First-principles data

Crystal	Symmetry	System	expt.	Method	Remark	Result
SrPd2In	P63/mmc	-	-	r2SCAN	without LO-TO splitting	ω_max(Γ) 183 cm-1
HfTiSi4	C2/m	-	-	PBEsol	-	calculated band-gap energy 0.00 eV
Pt2Mo-type MoNi2	-	(001) in-plane biaxial strain of -4.5%	-	HSE06	without LO-TO splitting	ω_max(Γ) 301 cm-1
Ti2WMoS2Se6	Pmm2	-1% biaxial strain in the (010) plane	-	r2SCAN+D3(BJ)	-	lattice constant a 3.289 Å; lattice parameter b 12.73 Å; cell parameter along the c axis 5.796 Å; theoretical density 6.252 g/cm^3; average nearest-neighbour interatomic distance 2.482 Å; shortest W nearest-neighbour distance 2.522 Å
InSnI3	C2/m	-	-	DD-r2SCANH	-	calculated band-gap energy 2.44 eV
LaCu2InO4	P-3m1	-	-	SevenNet-0 (machine-learned potential)	-	G_VRH 19.73 GPa; Hill-averaged Young's modulus 55.53 GPa; elastic stiffness c11 122.6 GPa; elastic stiffness c12 72.55 GPa; elastic stiffness c13 80.51 GPa; elastic stiffness c33 221.3 GPa
AgZnPO4	I-4	(001) in-plane biaxial strain of -0.8%	unstrained AgZnPO4 (P21/c): volume = 14.08 Å³/atom (296 K, diffraction)	PBEsol	-	average volume per atom 14.0 Å3/atom
Ag2HgBr2I2	P1	-	-	GW (G0W0@r2SCAN)	-	calculated direct gap E_g,dir 2.768 eV